Calculated properties

alpha-O₄Sr₂V (biaxially strained by -0.75% in the (110) plane) was studied in optB86b-vdW, where its density of states within about 0.2 eV of the Fermi level equals 0.330 states/eV per atom, its spin polarisation near the Fermi level equals 82.58 % and its largest spin moment on one atom equals 0.748 μB.
Within PBEsol, a free-standing 2D crystal of CSSiSr (remark: doubtful) is found to have a density of states within about 0.2 eV of the Fermi level of 0.491 states/eV per atom.
AuAgZn2 (space group Fm-3m) was studied in PBEsol, where its density of states within about 0.2 eV of the Fermi level equals 0.235 states/eV per atom, its mean Fermi velocity equals 14.30 10⁵ m/s, its shear modulus (Hill average) equals 26.31 GPa, its Young's modulus (Hill average) equals 73.95 GPa, its elastic constant C11 equals 137.6 GPa and its elastic constant C12 equals 126.9 GPa.
Within PBE, CMoNNb (space group R3m) is found to have a density of states within about 0.2 eV of the Fermi level of 0.391 states/eV per atom and a mean Fermi velocity of 5.247 10⁵ m/s.
As measured, CrN (Fm-3m) has an ordered moment of 2.4 μB (for Cr, in the orthorhombic phase below the Néel point, by neutron diffraction). Within r2SCAN, rock-salt CrN (space group Fm-3m) (remark: not the ground state) is found to have a density of states within about 0.2 eV of the Fermi level of 0.296 states/eV per atom, a mean Fermi velocity of 2.770 10⁵ m/s, a spin polarisation near the Fermi level of 72.94 % and a largest spin moment on one atom of 2.874 μB.
O₄TiW (space group I-4m2) (biaxially strained by -1% in the (001) plane) was studied in PBE, where its density of states within about 0.2 eV of the Fermi level equals 0.311 states/eV per atom, its energy relative to the unstrained cell equals 4.812 meV/atom and its mean in-plane stress, positive in tension equals -7.154 GPa.
Within r2SCAN, PbSi2C2Sn (space group Imm2) is found to have a density of states within about 0.2 eV of the Fermi level of 0.171 states/eV per atom.
Within revTPSS, Ag₅CuSn₂ (space group Pmm2) (biaxially strained by -2% in the (100) plane) (remark: doubtful) is found to have a density of states within about 0.2 eV of the Fermi level of 0.239 states/eV per atom.
Within LDA, MAX-phase CGaMo₂ (biaxially strained by +1.5% in the (0001) plane) is found to have a density of states within about 0.2 eV of the Fermi level of 0.572 states/eV per atom.
Fe₃Mn (space group P4/mmm) was studied in PBEsol, where its density of states within about 0.2 eV of the Fermi level equals 1.025 states/eV per atom, its mean Fermi velocity equals 2.508 10⁵ m/s, its spin polarisation near the Fermi level equals 42.31 % and its largest spin moment on one atom equals 2.294 μB.
AgCuNiSn (space group F-43m) was studied in LDA (VWN), where its density of states within about 0.2 eV of the Fermi level equals 0.390 states/eV per atom and its mean Fermi velocity equals 8.434 10⁵ m/s.
Within LAK, Pb₂Si (space group Imm2) (uniaxial strain ∥ [100]: +1.5%, transverse dimensions constant) is found to have a density of states within about 0.2 eV of the Fermi level of 0.199 states/eV per atom, an energy relative to the unstrained cell of 1.250 meV/atom and a uniaxial stress, positive in tension of 0.779 GPa.